With DFT-r2SCAN, we obtain for trigonal Ti2N (dititanium nitride) (space group P-31m) a volume of 12.2 Å^3/atom. When Ti2N (I41/amd) is measured, the volume is 12.58 Å³/atom (diffraction).

Calculations on tetragonal CoRh3Sn8 (space group P422) with DFT-HSE06 yield a volume of 19.0 Å^3/atom.

Calculations on trigonal GaAl5As6 (space group P3m1) with M06-2X yield a theoretical E_gap of 4.12 eV.

Calculations on Be6S5O (space group P31m) (+1.6% biaxial strain in the (0001) plane) with DFT-r2SCAN yield a (0001) out-of-plane strain of -0.516 %.

With HISS, we obtain for CoZn5 (space group R32) a lowest optical phonon frequency at Γ (imaginary shown as negative) of 103.4 cm^-1.

Calculations on cubic LuNi4Au (space group F-43m) with PBEsol+DMFT yield a largest persistent d-electron local moment in the paramagnet of 0.186 μ_B, a max. d-shell μ_inst of 1.016 μ_B and a m*/m_band of 1.765.

With SG4, we obtain for tetragonal Fr2WOCl5 (space group I4mm) (+1% biaxial strain parallel to (001)) a volume of 31.5 Å^3/atom.

Calculations on tetragonal CaAgAsO4 (space group I-4) with DFT-PBEsol (remark: without LO-TO splitting) yield a highest phonon wavenumber at q = 0 (without LO–TO splitting) of 785 cm^-1.

With WC, we obtain for cubic Dy2CuAu (space group Fm-3m) (shear strain of +3% between the [110] and [001] directions) a total magnetic moment per atom of 2.37 Bohr magnetons per atom.

With HSE06+BSE, we obtain for Ba2ScSbO6 (space group Fm-3m) (+2.25% biaxial strain in the (001) plane) a binding energy E_b of the lowest-energy direct exciton of 0.480 eV and a refractive index at 589 nm including excitonic effects of 2.160.

With PET-OMat-S (machine-learned potential), we obtain for Cd2Hg3S3Se2 (space group Imm2) a Voigt–Reuss–Hill shear modulus of 15.81 GPa, an E_Hill of 42.67 GPa, a Voigt-Reuss-Hill Poisson ratio ν_VRH of 0.349, a v_L (polycrystal) of 3.271 km/s, a transverse elastic wave velocity in the polycrystal of 1.574 km/s and a Debye temperature from elastic constants of 173.2 K.

Calculations on trigonal Cu3Zn2Sb (space group P-3m1) with r²SCAN+SOC yield a volume of 15.0 Å^3/atom.

Calculations on tetragonal Ti2Bi (space group I4/mmm) with PET-MAD-S 1.6 (machine-learned potential) yield a ΔE_f of -0.21 eV atom⁻¹.

With MACE-MPA-0+D3(BJ) (machine-learned potential), we obtain for hexagonal Ca4N2ClI (space group P-6m2) (pressure: 4 GPa) a lowest optical phonon frequency at Γ (imaginary shown as negative) of 77.63 cm^-1.

With DFT-r2SCAN, we obtain for tetragonal CsRbBr2F2 (space group I4mm) a cell length a of 4.179 Å, a lattice parameter c of 19.90 Å, a crystal density of 3.978 g cm⁻³, an average nearest-neighbor distance ⟨d_NN⟩ of 2.574 Å, a minimum distance from Br to its nearest neighbors of 2.364 Å and a longest center-to-vertex distance in the Br coordination polyhedron of 2.663 Å.

Calculations on MgSi (space group Cmcm) with DFT-PBEsol yield a λ_ep of 0.536 and an electron mean free path (EMFP) at 300 K of 8.606 nm.